Formula & Space group & experimental value & Theory & Atomic volume [Å^3/atom] \\
\hline
AgAlO₄Zn₂ & No. 121 & - & r2SCAN meta-GGA & 12.1 \\
Ga₂MgTe₄ & No. 82 & - & r2SCAN+rVV10 & 31.9 \\
Hg(SCN)2 & C2/m & volume = 20.12 Å³/atom (diffraction) & r2SCAN+D4 & 19.6 \\
Na₂S₃Ti & No. 44 & - & r2SCAN+rVV10 & 20.0 \\
F₄Pb & No. 160 & F4Pb (I4/mmm): volume = 14.48 Å³/atom (diffraction) & r2SCAN meta-GGA & 13.6 \\
CaLa₃N₃O & No. 25 & - & r2SCAN+rVV10 & 17.6 \\
TlCrS2 & R-3m & TlCrS2 (R3m): volume = 19.80 Å³/atom (diffraction) & r2SCAN meta-GGA & 20.8 \\
Cl₂HfSe₂ & No. 12 & - & r2SCAN+rVV10 & 24.4 \\
ZrO(SO4) & C2/c & - & r2SCAN+D4 & 13.5 \\
Mg₂NiPdSb₂ & No. 115 & - & r2SCAN+rVV10 & 19.3 \\
TeO2 & P62 & TeO2 (P41212): volume = 14.66 Å³/atom (diffraction) & HSE06 hybrid DFT & 18.1 \\
K₂O₂Zn & No. 72 & - & r2SCAN+rVV10 & 16.4 \\
PtSbTe & No. 198 & - & r2SCAN+rVV10 & 23.7 \\
GeLi₂S₄Zn & No. 31 & GeLi2S4Zn (Pc): volume = 19.84 Å³/atom (296 K, diffraction) & r2SCAN meta-GGA & 19.9 \\
Sc2Mg2HgCd3 & R3m & - & DFT (PBEsol) & 20.2 \\
TiCoZnAl & F-43m & - & r2SCAN+rVV10 & 13.0 \\
InO₈P₂Ta & No. 14 & - & r2SCAN meta-GGA & 16.5 \\
La2RuI2 & P-3m1 & - & r2SCAN+rVV10 & 34.5 \\
Li2CrCl6 & P-31m & - & r2SCAN+rVV10 & 19.1 \\
Ca2Sc2Pb2O & I4/mmm & - & DFT-LDA & 22.0 \\
CoKNi₂O₆ & No. 162 & - & r2SCAN+U & 12.9 \\
Fe2RhGe & F-43m & - & DFT (PBE) & 12.9 \\
LiMoBeB3 & Pmm2 & - & r2SCAN meta-GGA & 9.0 \\
Ba3Ga2Ge4O14 & P321 & volume = 14.34 Å³/atom (diffraction) & r2SCAN meta-GGA & 14.0 \\